First-principles data

Within PBE, Y₂Pt₈GaAl (Cmmm, #65) is found to have a density of states within about 0.4 eV of the Fermi energy of 0.389 states/eV per atom.
MnNiH4 (P4/mmm) was studied in PBEsol, where its density of states within about 0.4 eV of the Fermi energy equals 0.335 states/eV per atom.
Zr₂Pb₄C₃Ge₃ (P3m1, #156) was studied in LDA, where its density of states within about 0.4 eV of the Fermi energy equals 0.461 states/eV per atom.
Within PBEsol, Pd₂Au₂In₃Sn (Amm2, #38) (uniaxial strain ε = -1.2% along [001]) is found to have a density of states within about 0.4 eV of the Fermi energy of 0.350 states/eV per atom and a longitudinal stress in uniaxial tension (+) or compression (−) of -1.098 GPa.
ordered FeS₀.₅Se₀.₅ (P2₁/m, #11) was studied in LDA, where its density of states within about 0.4 eV of the Fermi energy equals 0.850 states/eV per atom and its max. atomic spin moment ms equals 2.336 μB.
InAuO (Cmme) was studied in PBEsol, where its density of states within about 0.4 eV of the Fermi energy equals 0.133 states/eV per atom.
Within PBE, Co₄NiSi₁₀ (Immm, #71) (+3.6% shear, axes [100] and [001]) is found to have a density of states within about 0.4 eV of the Fermi energy of 0.294 states/eV per atom, a strain energy Es of 2.413 meV/atom and a shear stress component of 1.675 GPa.
Ti₃Nb₂Cr₃N₈ (Pm, #6) (under biaxial strain of +3.6% in the (010) plane) was studied in PBEsol, where its density of states within about 0.4 eV of the Fermi energy equals 0.460 states/eV per atom, its degree of spin polarisation around EF equals 2.71 %, its max. atomic spin moment ms equals 1.989 μB, its strain energy Es equals 36.73 meV/atom and its mean in-plane stress σ∥ (positive = tensile) equals 16.57 GPa.
Within r2SCAN, Ti₂Al₃C₄ (P6₃/mmc, #194) is found to have a density of states within about 0.4 eV of the Fermi energy of 0.154 states/eV per atom.
PdSbI (Pca2₁, #29) was studied in PBE+D3(BJ), where its density of states within about 0.4 eV of the Fermi energy equals 0.523 states/eV per atom.
Within PBEsol, YSc₃AlInAs₆ (Pmm2, #25) is found to have a density of states within about 0.4 eV of the Fermi energy of 0.242 states/eV per atom.
TaCo₃ (R3̄m, #166) (at 5 GPa) was studied in PBE, where its density of states within about 0.4 eV of the Fermi energy equals 1.006 states/eV per atom.
Within r2SCAN, MgVPI (P4/mmm, #123) (remark: doubtful) is found to have a density of states within about 0.4 eV of the Fermi energy of 0.408 states/eV per atom.
MoReS₃Se (P6̄m2, #187) (under biaxial strain of +3% in the (0001) plane) was studied in WC, where its density of states within about 0.4 eV of the Fermi energy equals 0.496 states/eV per atom.
Experiment gives Ca2RuO4 (Pbca) an ordered moment of 1.3 μB (for Ru, by neutron diffraction, on a powder). Within revPBE, Ca₂RuO₄ (Cmce, #64) is found to have a density of states within about 0.4 eV of the Fermi energy of 0.385 states/eV per atom, a degree of spin polarisation around EF of -10.49 % and a max. atomic spin moment ms of 0.951 μB.
Within PBEsol, Ti8CN3 (P2/m) (+1.5% uniaxial strain along [010]) is found to have a density of states within about 0.4 eV of the Fermi energy of 0.550 states/eV per atom, a strain energy Es of 3.193 meV/atom and a longitudinal stress in uniaxial tension (+) or compression (−) of 5.596 GPa.